DFT results

When Pu2C3-type yttrium sesquicarbide (uniaxially strained by -0.5% along [111]) is calculated with PET-OMat-S (machine-learned potential), the cell volume per atom is 14 Å3/atom.
We ran r²SCAN on GaTe (space group P63/mmc) (remark: doubtful: it includes the strain energy of another functional's geometry) and found that its heat of formation is -0.2 eV atom⁻¹. Experiment gives GaTe (C2/m) a formation enthalpy of -78 kJ/mol, or -0.40421 eV/atom (298 K, calorimetry).
When ordered In0.5Ga0.5N (space group Pna21) is calculated with GFN1-xTB (tight binding), the cell volume per atom is 15 Å3/atom.
We ran HSE on a 2D form of platinum disulfide (fixed PtSe2 cell) and found that its calculated band gap is 2.2 eV.
We ran revPBE on Fe2SeTe (space group P4/nmm) (+3% uniaxial strain along [110]) and found that its density of states N(E) averaged over approximately EF ± 0.2 eV is 0.758 states/eV per atom, its electron spin polarization in an energy window around EF is 20.88 % and its highest spin magnetic moment among all atomic sites is 2.088 μ_B.
We ran PET-OMat-S (machine-learned potential) on ordered In0.25Ga0.5Al0.25Sb (space group Pm) and found that its bulk modulus is 43 GPa.
When PdNiIn2 intermetallic (space group P21/m) is calculated with GGA-PBE, the ρ is 9.309 g cm⁻³, the mean distance to the closest neighbouring atom is 2.680 angstrom, the lattice constant a is 5.434 angstrom, the length of lattice vector b is 4.394 angstrom, the length of lattice vector c is 5.908 angstrom and the β (conventional cell) is 93.10 °.
When ordered ZnSe0.875Te0.125 (space group R3m) is calculated with GGA-PBEsol, the me* is 0.08 m₀.
We ran r²SCAN on wurtzite indium nitride and found that its cell volume per atom is 16 Å3/atom. Experiment gives it a volume of 15.39 Å³/atom (diffraction).
We ran GGA-PBE on cadmium pyroantimonate (space group Fd-3m) ((001) biaxial strain, ε∥ = -3%, ε⊥ = 0) and found that its average of the two in-plane principal stresses (tension taken as positive) is -12.50 GPa.
When the tungsten molybdenum oxide W2MoO9 (space group Cmmm) is calculated with GGA-PBE, the cell volume per atom is 15 Å3/atom.
We ran DFT-LDA on MgGeV2O8 (space group Amm2) and found that its cell volume per atom is 11 Å3/atom.
We ran rev-vdW-DF2 on PdSeS (space group Pca21) and found that its first-shell Se bond distance (max.) is 2.477 angstrom.
When TiNi4Al intermetallic (space group F-43m) ((001) biaxial strain, ε∥ = -2.4%, ε⊥ = 0) is calculated with r²SCAN, the mean distance to the closest neighbouring atom is 2.404 angstrom, the shortest center-to-vertex distance in the Ni coordination polyhedron is 2.269 angstrom and the first-shell Ni bond distance (max.) is 2.306 angstrom.
When Ga4TeSeS2 (space group P3m1) (+1% biaxial strain in the (0001) plane) is calculated with DFT-LDA, the strain-induced change in total energy is 1.712 meV per atom and the average of the two in-plane principal stresses (tension taken as positive) is 1.149 GPa.
We ran GGA-PBE on ordered Zr0.5Hf0.5O2 (space group P-4m2) (under an applied pressure of 6 GPa) and found that its lattice constant a is 3.576 angstrom, its length of lattice vector c is 5.168 angstrom, its ρ is 8.383 g cm⁻³, its mean distance to the closest neighbouring atom is 2.070 angstrom, its shortest center-to-vertex distance in the Zr coordination polyhedron is 2.075 angstrom and its first-shell Zr bond distance (max.) is 2.075 angstrom.